PET-MAD-S 1.6 (machine-learned potential) gives Ga2GeTe4 [No. 119] (using the GeSc2Te4 cell parameters) a min. optical phonon freq. at Γ (imag. as negative) of -94.18 cm^-1.

PBE+U gives AlBa2CoF9 [No. 4] a net magnetic moment μ of 0.23 μB/atom.

PBEsol gives CrNiAs [P-62m] (+4.5% shear strain between [11-20] and [1-100]) a net magnetic moment μ of 0.93 μB/atom. When unstrained CrNiAs (P-62m) is measured, the saturation moment per atom is 0.3713 μB (powder, 4.2 K, SQUID magnetometry).

PBE gives NbSi8W3 [No. 12] a volumetric mass density of 8.631 g/cm³, an average nearest-neighbor distance of 2.633 Å, a lattice constant a of 8.585 Å, a b lattice parameter of 3.240 Å, a c of 12.58 Å and a conventional unit cell angle β of 107.1 degrees.

PET-MAD-S 1.6 (machine-learned potential) gives InN3Sc2 [No. 123] a K0 of 192 GPa.

GFN1-xTB (tight binding) predicts that germanium carbide [No. 156] (-3% biaxial strain parallel to (0001)) has a cell volume per atom of 11.8 Å3/atom.

MACE-MPA-0 (machine-learned potential) gives Cu2MgO4 [No. 227] a formation energy of -1.15 eV/atom.

PBEsol gives potassium [No. 229] a cell volume per atom of 70.8 Å3/atom. Measurements on it find a volume of 72.23 Å³/atom (78 K, diffraction).

PBEsol gives BrNNi2 [No. 156] a formation energy of 0.17 eV/atom.

PBE predicts that Hf2O8TiZr [No. 121] (uniaxial strain ∥ [100]: -0.8%) has a calculated bandgap energy of 3.31 eV.

MACE-MPA-0 (machine-learned potential) gives cubic perovskite lead metastannate a K0 of 148 GPa.

LDA predicts that As3In4N [No. 25] (+1% biaxial strain parallel to (010)) has a calculated bandgap energy of 0.00 eV.

SevenNet-0 (machine-learned potential) gives Pt3NiGe2Si2 [Pm] a min. optical phonon freq. at Γ (imag. as negative) of 43.18 cm^-1.

HSE06 predicts that ordered Ge0.125Si0.875 [No. 35] has a calculated direct band gap of 0.999 eV.

GW (G₀W₀@PBE) predicts that gallium arsenide (-1% biaxial strain parallel to (001)) has a calculated direct band gap of 0.933 eV. Measurements on unstrained GaAs (F-43m) find a band gap of 1.4 eV (300 K).

PBEsol predicts that TlBiI4 [Cmmm] has a harmonic mean of the directional hole effective masses of 0.414 m_0.

PBEsol predicts that Na2O2Zn [No. 72] (remark: doubtful) has a harmonic mean of the directional hole effective masses of 1.314 m_0.

r2SCAN gives AuS2Y [No. 156] (remark: doubtful: it includes the strain energy of another functional's geometry) a formation energy of -1.24 eV/atom.

r2SCAN gives AlBaSi [No. 187] a lattice constant a of 4.302 Å, a c of 5.211 Å, a volumetric mass density of 3.825 g/cm³, an average nearest-neighbor distance of 2.856 Å, a shortest center-to-vertex distance in the Al coordination polyhedron of 2.484 Å and a d_max from Al to its first coordination shell of 2.484 Å.

r2SCAN+D3(BJ) predicts that Mo2Re2SSe7 [No. 156] has a cell volume per atom of 19.9 Å3/atom.

rigid-ion Morse (force field) predicts that BaO6SrZr2 [No. 123] (P4/mmm-type order, 67% pairs of dissimilar atoms) (remark: doubtful: the cells may differ in a second way, such as a distortion that only some of them made, so their differences needn't come from the stated change) has a cell volume per atom of 14.6 Å3/atom.

PET-MAD-S 1.6 (machine-learned potential) gives AgAlW2O8 [C2/c] a cell volume per atom of 11.2 Å3/atom.

PBE predicts that Br2P2PtV2 [No. 12] (uniaxial strain ∥ [100]: -1%) has a d_max from V to its first coordination shell of 2.373 Å and an avg. transverse strain εT of 0.386 %.

r2SCAN+rVV10 predicts that Bi2Ge2Te5 [No. 8] (remark: doubtful: it includes the strain energy of another functional's geometry) has a formation energy of -0.10 eV/atom. Experimentally, Bi2Ge2Te5 (P-3m1) has a formation enthalpy of -210 kJ/mol (powder, 298 K, EMF of concentration cells).